Calculated properties

The (11-20) facet of ordered ZnS0.4Te0.6 (R3m) (4.1 Å film) was studied in PET-OMat-S+D3(BJ) (machine-learned potential), where its surface energy equals 0.4 J/m². Within r²SCAN, the (001) facet of marcasite iron ditelluride (Pnnm) (11.5 Å film) (remark: doubtful: it includes the strain energy of another functional's geometry) is found to have a surface energy of 1.1 J/m². Within PBEsol, Br substituting for Te in SnTe2 (Pa-3) (1 in 16) is found to have a lattice constant a of 7.431 Å, a mean distance from the doped site to its 4 nearest neighbours of 3.121 Å and a change in volume per atom of -1.473 %. Within Stillinger-Weber (force field), Cd2HgSSe2 (Imm2) (remark: without LO-TO splitting) is found to have a highest zone-center phonon of 353 cm⁻¹. The (110) facet of Ti2RuAl (P4/mmm) (8.8 Å film) was studied in PBEsol, where its density of states within about 0.2 eV of the Fermi level equals 0.908 states/eV per atom. A neutral Te-site vacancy (site 2 of 6) in BiSb3Te6 (Cm) (30-atom cell, from the pure elements) was studied in r²SCAN (remark: doubtful: it includes the strain energy of another functional's geometry), where its formation energy equals 1.5 eV. A neutral Cd-on-Te antisite defect in CdTe (cadmium(II) telluride) (P3m1) (36-atom cell, Cd-rich) was studied in PBEsol, where its formation energy equals 2.3 eV. When Cd (P63/mmc) is measured, the work function is 4.1 eV (average value). Within r²SCAN, the (001) facet of Cd (elemental cadmium) (I4/mmm) (4.3 Å film) is found to have a work function of 3.8 eV. Within PET-OMat-S (machine-learned potential), a neutral Ge-site vacancy (site 1 of 2) in ScGe2SbTe5 (P3m1) (36-atom cell, from the pure elements) (remark: doubtful: it includes the strain energy of another functional's geometry) is found to have a formation energy of -0.1 eV. The (100) facet of BaCuCoAs2 (I-4m2) (6.2 Å film) was studied in PBE, where its mean distance to the nearest neighbour equals 2.527 Å, its distance between the film's outermost nuclei equals 4.795 Å and its shortest distance between two atoms equals 2.263 Å. A 2D sheet of PbGeS2 was studied in r²SCAN, where its highest zone-centre vibration of the computed cell equals 363.5 cm⁻¹. Within PBEsol, the (11-20) facet of K2PtC2 (P-3m1) (5.1 Å film) is found to have an electron affinity of 0.6 eV. Within PBE, a substitutional Si impurity at the Sb site (site 2 of 2) in Ga3As2Sb (P3m1) (1 in 6) is found to have a substitution energy of 0.5 eV. Experimentally, MgO (Fm-3m) has a volume of 9.34 Å³/atom (diffraction). wurtzite magnesium monoxide was studied in PET-OMAD-S (machine-learned potential), where its volume equals 12 Å³ per atom. Within r²SCAN, AgCu5Sn2 (Pmm2) is found to have a lattice constant a of 4.320 Å, a lattice constant b of 5.751 Å and a lattice constant c of 4.801 Å. Experimentally, Ga2O3 (β) has an electron affinity of 4 eV (bulk). The (0001) facet of corundum-type gallium sesquioxide (13.4 Å film) was studied in PBE, where its electron affinity equals 4.2 eV. The (100) surface of Sc2GaN3 (Cmc21) (5.4 Å film) was studied in PET-OMat-S (machine-learned potential), where its surface energy equals 1.4 J/m². A 2D sheet of NbS2Cl2 (C2/m) (1 layer) was studied in HSE06@PBE, where its computed smallest direct gap equals 2.526 eV. Within PBE, ordered CsAuI1.5Br1.5 (Fmm2) is found to have a volume of 41 Å³ per atom. Within HSE06@PBE, CsHSO4 (caesium hydrogen sulphate) (P21/c) is found to have a computed widest gap near the Fermi level of 7.568 eV and a computed gap between filled and empty levels of 7.568 eV. Experimentally, Cu3Sn (Cmcm) has a volume of 14.27 Å³/atom (293 K, diffraction). Cu3Sn (P63/mmc) was studied in MACE-MPA-0 (machine-learned potential), where its volume equals 15 Å³ per atom. The (001) surface of CsI3 (Pnma) (15.1 Å film) was studied in LDA, where its ionization energy equals 6.1 eV. ordered Hf0.25Ti0.75N (Pm-3m) was studied in WC, where its computed band gap equals 0.0 eV. Within PBE, the (110) surface of VPtNi (Imm2) (4.3 Å film) is found to have a density of states within about 0.2 eV of the Fermi level of 0.875 states/eV per atom. Within PET-OMat-S (machine-learned potential), a neutral interstitial Cu atom in ordered Sn0.375Si0.125Ge0.5 (P-43m) (32-atom cell, from the pure elements) is found to have a formation energy of 1.1 eV. In experiments on AlN (wurtzite, P63mc), the band gap is 6.2 eV (298 K). Within GW (G₀W₀@PBEsol), AlN (aluminium nitride) (Fm-3m) is found to have a computed band gap of 6.3 eV. Within LDA, the (100) facet of FeB-type hafnium monosilicide (13.6 Å film) (remark: doubtful: it includes the strain energy of another functional's geometry) is found to have a surface energy of 2.9 J/m². Within PBEsol, CrWMo2O12 (P1) is found to have a volume of 13 Å³ per atom. Measurements on SrTiO3 (I4/mcm) find a volume of 11.84 Å³/atom (diffraction). tetragonal SrTiO3 (I4/mcm) was studied in PBE, where its volume equals 12 Å³ per atom. A substitutional Sb impurity at the Ge site in PbGeCSi (P3m1) (25% Sb) was studied in LDA, where its density of states within about 0.4 eV of the Fermi level equals 0.215 states/eV per atom. Within r2SCANh, HfNiSi (I-4m2) (under -0.75% of biaxial strain in the (001) plane (on the ordered crystal's own axes)) is found to have a computed widest gap near the Fermi level of 1.108 eV and a computed gap between filled and empty levels of 1.108 eV. In experiments on Zr0.5Ti0.5O2 (alloy, Pbcn), the band gap is 3.65 eV (diffuse reflectance at room temperature). Within PBE, ordered Zr0.5Ti0.5O2 (I-4m2) is found to have a computed smallest direct gap of 2.499 eV.